tetragonal La2SbTe3(100) [P4/nmm, no. 129] (thickness t = 4.4 Å) was studied in r2SCAN, where its density of states N(E) averaged over approximately E_F ± 0.2 eV equals 0.533 states/eV per atom. Within OFR2, LaRu2GeP [I4mm] is found to have a density of states N(E) averaged over approximately E_F ± 0.2 eV of 0.444 states/eV per atom. Within optB88-vdW, cubic IrRhZnAl [F-43m, no. 216] is found to have a density of states N(E) averaged over approximately E_F ± 0.2 eV of 0.270 states/eV per atom, an average electron speed at the Fermi level of 8.596 10⁵ m/s, a G_Hill of 96.87 GPa, a Hill-averaged Young's modulus of 250.1 GPa, an elastic tensor component C11 of 309.8 GPa and an elastic tensor component C12 of 143.7 GPa. Within PBEsol, orthorhombic AuAgCu2(110) [Pmmm, no. 47] (thickness t = 8.8 Å) (remark: doubtful) is found to have a density of states N(E) averaged over approximately E_F ± 0.2 eV of 0.405 states/eV per atom. rhombohedral Ti3MoC4(11-20) [R-3m, no. 166] (thickness t = 7.6 Å) was studied in HSEsol, where its density of states N(E) averaged over approximately E_F ± 0.2 eV equals 0.252 states/eV per atom. monoclinic UCrO4(001) [P21/c, no. 14] (thickness t = 5.3 Å) was studied in PBEsol (remark: doubtful), where its density of states N(E) averaged over approximately E_F ± 0.2 eV equals 0.833 states/eV per atom and its spin polarization near E_F equals 99.98 %. Within PBEsol, the (111) surface of Ni2As [Fm-3m] (15.6 Å film) is found to have a density of states N(E) averaged over approximately E_F ± 0.2 eV of 0.835 states/eV per atom. The (10-10) surface of Sc2Rh4ZnSn [R-3m] (3.8 Å film) was studied in PBEsol, where its density of states N(E) averaged over approximately E_F ± 0.2 eV equals 0.459 states/eV per atom. Within OFR2, trigonal Ta5Mo [P-3m1, no. 164] is found to have a density of states N(E) averaged over approximately E_F ± 0.2 eV of 1.111 states/eV per atom. tetragonal Zr3Pd2In(110) [P4/mmm, no. 123] (thickness t = 6.6 Å) was studied in r2SCAN+rVV10, where its density of states N(E) averaged over approximately E_F ± 0.2 eV equals 0.890 states/eV per atom. trigonal U2PN2 [P-3m1, no. 164] was studied in LDA, where its density of states N(E) averaged over approximately E_F ± 0.2 eV equals 1.842 states/eV per atom, its spin polarization near E_F equals 31.13 % and its highest spin magnetic moment among all atomic sites equals 0.426 μ_B. When it is measured, the ordered moment is 1.7 μB (for U, 4 K, neutron diffraction). Within HSE06, tetragonal CaGa2Al2(100) [P4/nmm, no. 129] (thickness t = 6.4 Å) is found to have a density of states N(E) averaged over approximately E_F ± 0.2 eV of 0.321 states/eV per atom.